DFT results

NaLi2VF6 (P21/c, no. 14) by PBE+U -> energy of formation -3.2 eV/atom
SnGeSe2 (Pmn21, no. 31) by LDA (remark: doubtful: it includes the strain energy of another functional's geometry) -> energy of formation -0.3 eV/atom
Ta3V7Ge6 (P-62m, no. 189) by optB86b-vdW (remark: doubtful: it includes the strain energy of another functional's geometry) -> energy of formation -0.4 eV/atom
WO2 (tungsten dioxide) (P21/c, no. 14) by r2SCAN (remark: doubtful: it includes the strain energy of another functional's geometry) -> energy of formation -1.8 eV/atom; vs measured: formation enthalpy -587 kJ/mol, or -2.03 eV/atom
Ag3In2Sn (P4/mmm) by r2SCAN -> energy of formation 0.1 eV/atom
MgCdZn2O4 (P-42m) by PBE -> energy of formation -1.6 eV/atom
γ′-Fe4C by PBE -> energy of formation 0.1 eV/atom
ScBa2NbO6 (P4/mmm, no. 123) by LDA -> energy of formation -3.5 eV/atom
ZnSnO2 (P4mm, no. 99) by vdW-DF2 -> energy of formation -1.5 eV/atom
Fe4Sn2O9F2 (C2/m, no. 12) by PBE+U -> energy of formation -1.9 eV/atom
MgZn2Te3 (P3m1, no. 156) by PBEsol -> energy of formation -0.5 eV/atom
WTaS3Se (P3m1, no. 156) by MACE-MPA-0 (machine-learned potential) (remark: doubtful: it includes the strain energy of another functional's geometry) -> energy of formation -0.8 eV/atom
SnSi3C6 (R3m, no. 160) by SevenNet-0 (machine-learned potential) (remark: doubtful: it includes the strain energy of another functional's geometry) -> energy of formation 0.9 eV/atom
GeSSe (C2) by PET-OMAD-S (machine-learned potential) -> energy of formation -0.2 eV/atom
AgSiF6 (P-1, no. 2) by PBE+D3(BJ) (remark: doubtful: it includes the strain energy of another functional's geometry) -> energy of formation -2.3 eV/atom
B2 TiCu (Pm-3m), started as P4/mmm by BLYP (remark: doubtful: it includes the strain energy of another functional's geometry) -> energy of formation 0.0 eV/atom; vs measured: TiCu (P4/nmm): formation enthalpy -22.2 kJ/mol (powder, calorimetry)
Sn2S3Te (P3m1, no. 156) by PBE (remark: doubtful: it includes the strain energy of another functional's geometry) -> energy of formation -0.2 eV/atom
Li2PbSnS5 (P3m1, no. 156) by MACE-MPA-0 (machine-learned potential) (remark: doubtful: it includes the strain energy of another functional's geometry) -> energy of formation -0.5 eV/atom
HfTa5C6 (P-3m1) by WC (remark: doubtful: it includes the strain energy of another functional's geometry) -> energy of formation -0.7 eV/atom
Ga5ScN6 (R3, no. 146) by MACE-MPA-0+D3(BJ) (machine-learned potential) -> energy of formation -0.8 eV/atom
PbCuPF (P4/mmm) by PBE -> energy of formation -0.6 eV/atom
In2GaAlO6 (Cm, no. 8) by LDA (remark: doubtful: it includes the strain energy of another functional's geometry) -> energy of formation -2.2 eV/atom
ZnCuCo4S8 (F-43m) by PET-OMat-S (machine-learned potential) -> energy of formation -0.5 eV/atom
ZrNb2N3 (I4/mmm) by PBE -> energy of formation -1.2 eV/atom
LaSbTe4 (P-6m2, no. 187) by PBE+D3(BJ) -> energy of formation -0.4 eV/atom
Li4GeCS6 (Cm, no. 8) by PBE+D3(BJ) (remark: doubtful: it includes the strain energy of another functional's geometry) -> energy of formation -0.7 eV/atom
In3AlO6 (R3, no. 146) by MACE-MPA-0+D3(BJ) (machine-learned potential) -> energy of formation -2.1 eV/atom
Na2O (Pnma) by r2SCAN -> energy of formation -1.3 eV/atom; vs measured: Na2O (α, cubic): formation enthalpy -418 kJ/mol (298 K)
Pb5Bi (R32, no. 155) by SevenNet-l3i5 (machine-learned potential) -> energy of formation 0.0 eV/atom
ZnAl6SiN8 (Pm, no. 6) by PBE+D3 (remark: doubtful: it includes the strain energy of another functional's geometry) -> energy of formation -1.5 eV/atom
MoRe3 (P63/mmc, no. 194) by PBEsol -> energy of formation 0.1 eV/atom
Pb2SbBr (P3m1, no. 156) by PET-MAD-S 1.6 (machine-learned potential) -> energy of formation -0.4 eV/atom